formula & space group & case & experiment & method & remark & result \\
\hline
KScH2As2O8 & C2/c & electrons & - & HSE06+SOC & - & Seebeck coefficient S at T = 600 K and doping concentration 1e+18 cm⁻³ -504 μV K⁻¹; Seebeck coefficient S at T = 600 K and doping concentration 1e+19 cm⁻³ -308 μV K⁻¹; Seebeck coefficient S at T = 600 K and doping concentration 1e+20 cm⁻³ -133 μV K⁻¹ \\
La₃Ta₂N₆ & I4/mmm & - & volume 15.38 Å³/atom (293 K, diffraction) & r²SCAN & - & volume per atom 15.2 Å³/atom \\
La₂O₂Te (lanthanum oxytelluride) & I4/mmm & - & - & r²SCAN & - & wavenumber of the highest-lying longitudinal polar phonon 522 cm^-1 \\
Th(SO₄)(OH)₂ & Pnma & - & - & r²SCAN & - & ε_inf 2.83; ionic permittivity 6.13; refractive index n 1.68; birefringence 0.029; sub-bandgap reflectance 0.065; electronic polarizability αe 11.5 Å³ per formula unit \\
Y₆In₃O₂ & I4/mmm & - & - & r²SCAN & - & transition temperature Tc calculated with μ* set to 0.10 0.00 K; transition temperature Tc calculated with μ* set to 0.16 0.00 K \\
LaHf₂Ir₂ & I4/mmm & - & - & r²SCAN & - & temperature coefficient of resistivity at 300 K 0.34 % per K; volume resistivity at 77 K 8.7 micro-ohm cm; resistivity of a 8 nm nanowire along the most favorable of the three axes at 300 K 51 micro-ohm cm; current-weighted electron mean free path at 300 K 3.9 nm; Drude lifetime τD at T = 300 K 8.6 fs; electronic thermal conductivity from the Wiedemann–Franz law at 300 K 18 W/m-K \\
Pt₃Ga & I4/mcm & - & - & r²SCAN & has imaginary modes; without LO-TO splitting & top zone-centre optical mode 226 cm^-1 \\
Y₂VO₄(PO₄) & I-4m2 & - & - & r²SCAN & - & refractive index for light polarized perpendicular to the c axis 1.829; refractive index for polarisation parallel to the c-axis 1.991 \\
Al₂Sn(BO₃)₂F₂ & I4₁/amd & T/K = 600 & - & r²SCAN & - & cubic anharmonic force as a percentage of the harmonic force at classical thermal displacements 17; percentage share of four-phonon interactions in the scattering of heat-conducting phonons 12; coherences' conductivity κC as a percentage of total lattice thermal conductivity 32 \\
ScSiTe₃ & P-31m & T/K = 600 & - & r2SCAN+rVV10 & - & a-axis κph within one 100 nm crystallite 2.3 W/m-K; intragrain lattice thermal conductivity along b for a grain size of 100 nm 2.3 W/m-K; phonon thermal conductivity in the c direction inside one 100 nm grain 0.46 W/m-K \\
CdZnO₂ & P-4m2 & conduction electrons & - & HSE06+SOC & - & Seebeck coefficient S at T = 600 K and doping concentration 1e+18 cm⁻³ -377 μV K⁻¹; Seebeck coefficient S at T = 600 K and doping concentration 1e+19 cm⁻³ -190 μV K⁻¹; Seebeck coefficient S at T = 600 K and doping concentration 1e+20 cm⁻³ -62 μV K⁻¹ \\
MgCd₃O₄ & Cmmm & - & - & r²SCAN & - & minimum Mg–O interatomic distance 2.18 Å; minimum Cd–O interatomic distance 2.30 Å \\
LaYZr₂O₇ & Imma & hole transport & - & HSE06+SOC & - & peak thermoelectric power factor per relaxation time at 300 K 30 ×10¹⁰ W/(m K² s); peak thermoelectric power factor per relaxation time at 600 K 37 ×10¹⁰ W/(m K² s); peak thermoelectric power factor per relaxation time at 900 K 36 ×10¹⁰ W/(m K² s) \\
NaCe3GeS7 & P63 & at 300 K & - & r²SCAN & - & κL along a 1.7 W/m-K; phonon thermal conductivity along b 1.7 W/m-K; κph ∥ c 2.4 W/m-K \\
GaVO₄ (gallium orthovanadate) & Cmcm & V 2p3/2 level & - & HSE06 & - & VBM-referenced binding energy (BE) 513.97 eV \\
CaPdP₂O₇ & Imma & - & - & r²SCAN & - & phonon free energy at 50 K 90 meV/atom; phonon free energy at 100 K 89 meV/atom; phonon free energy at 200 K 81 meV/atom; phonon free energy at 298 K 66 meV/atom; phonon free energy at 600 K -9 meV/atom; phonon free energy at 1000 K -160 meV/atom \\
rhombohedral bismuth iodide & - & conduction electrons & - & r2SCAN+SOC & - & Seebeck coefficient S at T = 900 K and doping concentration 1e+18 cm⁻³ -654 μV K⁻¹; Seebeck coefficient S at T = 900 K and doping concentration 1e+19 cm⁻³ -456 μV K⁻¹; Seebeck coefficient S at T = 900 K and doping concentration 1e+20 cm⁻³ -260 μV K⁻¹; Seebeck coefficient S at T = 900 K and doping concentration 1e+21 cm⁻³ -77 μV K⁻¹ \\
alpha-TeO2 & P41212 & at 600 K & - & r²SCAN & - & cubic anharmonic force as a percentage of the harmonic force at classical thermal displacements 22; percentage share of four-phonon interactions in the scattering of heat-conducting phonons 14; coherences' conductivity κC as a percentage of total lattice thermal conductivity 28 \\
Y₅Ge₄ & Cmce & T/K = 600 & - & r²SCAN & metallic, and in good metals electrons carry most of the heat; by r2SCAN, their part is 6.7 W/(m K) at 300 K; the lattice part leaves out scattering by electrons, so may be too high & κL along a 1.2 W/m-K; phonon thermal conductivity along b 1.2 W/m-K; κph ∥ c 1.4 W/m-K \\
Ba₃YInS₆ & R-3c & T/K = 300 & - & r2SCAN+rVV10 & - & cutoff frequency for 50% of the phonon heat transport in 100 nm grains 49 cm^-1; cutoff frequency for 90% of the phonon heat transport in 100 nm grains 171 cm^-1 \\
RbAuTe & Pmma & - & - & HSE06+SOC & - & intrinsic carrier concentration ni at T = 900 K 1.1e+16 per cm³ \\
beta-OsP4 & P-1 & - & - & r²SCAN & without LO-TO splitting & top zone-centre optical mode 543 cm^-1 \\
NiGaV₃Se₈ & R3m & - & - & r²SCAN & - & minimum Ga–Se interatomic distance 2.41 Å; minimum V–Se interatomic distance 2.43 Å; minimum Ni–Se interatomic distance 2.49 Å \\
La₄Cu₄O₄SeS₃ & P4mm & - & - & r²SCAN & - & wavenumber of the highest-lying longitudinal polar phonon 555 cm^-1 \\